DFT results

With PBEsol, we obtain for Bi2ScAlO6 (P4/mmm) a volume of 11.8 Å³/atom.
With PBEsol, we obtain for RuCo2PtSi8 (Pmmm) an energy of formation of -0.51 eV/atom.
With PBE, we obtain for AgCrS2 (R3m) a volume of 18.5 Å³/atom. In the lab, it shows a volume of 17.93 Å³/atom (4 K, diffraction).
With HSE06, we obtain for PbSiP2 (R3m) (at 3 GPa) a theoretical band gap of 0.15 eV.
With r2SCAN, we obtain for Cd2ZnTe3 (Imm2) (-3% biaxial strain in the (010) plane) an energy relative to the unstrained cell of 14.41 meV/atom and a mean in-plane stress, positive in tension of -2.280 GPa.
With GW (G0W0 from PBE), we obtain for fluorite-type SrBr₂ a theoretical band gap of 6.19 eV.
Calculations on B2 N1 P1 (P6̄m2) with LDA (remark: without LO-TO splitting) yield a top optical phonon of 1367 cm-1.
Calculations on ordered Zr₀.₂₅Ti₀.₇₅Si (Pmm2) with MACE-MPA-0 (machine-learned potential) (remark: without LO-TO splitting) yield a top optical phonon of 368 cm-1.
Calculations on AlPN2 (Pmma) with rev-vdW-DF2 yield an energy of formation of -0.22 eV/atom.
With PBEsol, we obtain for titanium tungsten nitride (TiWN₂) (R3̄m) a lattice constant a of 2.977 Å, a lattice constant c of 15.02 Å, a density of 11.22 g/cm³, a mean distance to the nearest neighbour of 2.110 Å, a shortest distance from Ti to its first shell of neighbours of 2.093 Å and a longest distance from Ti to its first shell of neighbours of 2.093 Å.
Calculations on ordered Ga₀.₇₅Al₀.₁₂₅In₀.₁₂₅P (Pm) (+0.8% uniaxial strain along [010]) with PBE+D3(BJ) yield a mean electron mass of 0.11 m_e.
Calculations on the La-Co compound La₂Co₃ (Cmce) (+1% biaxial strain in the (001) plane) with PET-OMat-S (machine-learned potential) yield a volume of 19.1 Å³/atom. As measured, unstrained La2Co3 (Cmce) has a volume of 19.59 Å³/atom (diffraction).
Calculations on MnNiAlSn (F-43m) with PW91 yield a density of states within about 0.2 eV of the Fermi level of 0.616 states/eV per atom, a mean Fermi velocity of 3.267 10⁵ m/s, a spin polarisation near the Fermi level of -46.82 % and a largest spin moment on one atom of 3.610 μB.
With PBE, we obtain for rock-salt PbTe (+2.4% uniaxial strain along [001], other dimensions held) (remark: without LO-TO splitting) a top optical phonon of 37 cm-1. When unstrained PbTe (Fm-3m) is measured, the highest zone-centre phonon is 31.7 cm⁻¹ (a transverse optical mode, at 300 K).
With PET-MAD-S 1.6 (machine-learned potential), we obtain for ordered GeSe₀.₅Te₀.₅ (P4/mmm) (at 1.5 GPa) a lowest optical phonon at the zone centre (negative if imaginary) of -124.2 cm⁻¹.
With r2SCAN, we obtain for B1 ZrN (+2% uniaxial strain along [001]) a volume of 12.2 Å³/atom. In experiments on unstrained ZrN (Fm-3m), the volume is 11.99 Å³/atom (diffraction).
Calculations on the Mg-Co-Ga compound Mg₃Co₂Ga (Fd3̄m) with PBE yield a largest spin moment on one atom of 0.390 μB.
Calculations on HfCrN2 (P4/mmm) with PET-OMat-S (machine-learned potential) yield a lowest optical phonon at the zone centre (negative if imaginary) of 117.6 cm⁻¹.
Calculations on MnFePtNi (Pmmm) (+2.4% biaxial strain in the (010) plane, other dimensions held) with PBE yield a net moment of 1.83 μB/atom.
With r2SCAN, we obtain for TaNb2SbO10 (Pm) a hole mass (harmonic mean over directions) of 1.878 m_e.
With PET-OMat-S (machine-learned potential), we obtain for Al2 C1 N1 Ti4 (P3̄m1) an energy of formation of -0.97 eV/atom.
With rigid-ion Morse (force field), we obtain for ordered Sn₀.₅Si₀.₅O₂ (Cmmm) (-0.5% biaxial strain in the (001) plane) a lowest optical phonon at the zone centre (negative if imaginary) of -221.4 cm⁻¹.
With r2SCAN, we obtain for the Mo-Co compound MoCo₉ (P6̄m2) a volume of 11.3 Å³/atom.
With PBE+D3, we obtain for ordered K₀.₅Na₃.₅B₂O₅ (P1) (remark: doubtful: it includes the strain energy of another functional's geometry) an energy of formation of -2.14 eV/atom.
Calculations on HfSiC2 (P3m1) with AM05 yield a theoretical band gap of 0.96 eV.
Calculations on TaMoN2 (P-6m2) with PBEsol yield a density of states within about 0.2 eV of the Fermi level of 0.443 states/eV per atom, a mean Fermi velocity of 4.904 10⁵ m/s, a shear modulus (Hill average) of 199.1 GPa, a Young's modulus (Hill average) of 505.4 GPa, an elastic constant C11 of 637.3 GPa and an elastic constant C12 of 191.0 GPa.
With HSE06@PBE, we obtain for MgCdZnO3 (P3m1) a theoretical band gap of 1.95 eV.
Calculations on indium gallium nitride (In₅GaN₆) (P31m) with LDA yield a volume of 14.4 Å³/atom.
Calculations on C1 N1 Nb1 Ti1 (P6̄m2) with PBEsol yield an energy of formation of -1.02 eV/atom.
With SevenNet-l3i5 (machine-learned potential), we obtain for Ag2HgSiO4 (Pc) (+1.6% uniaxial strain along [010]) a volume of 15.1 Å³/atom.
Calculations on B1 NaH (-2.25% biaxial strain in the (001) plane) with HSE06@PBE yield a theoretical band gap of 4.89 eV.
Calculations on TiCrN2 (P4/mmm) (+1.2% biaxial strain in the (110) plane) with LDA yield a volume of 8.9 Å³/atom.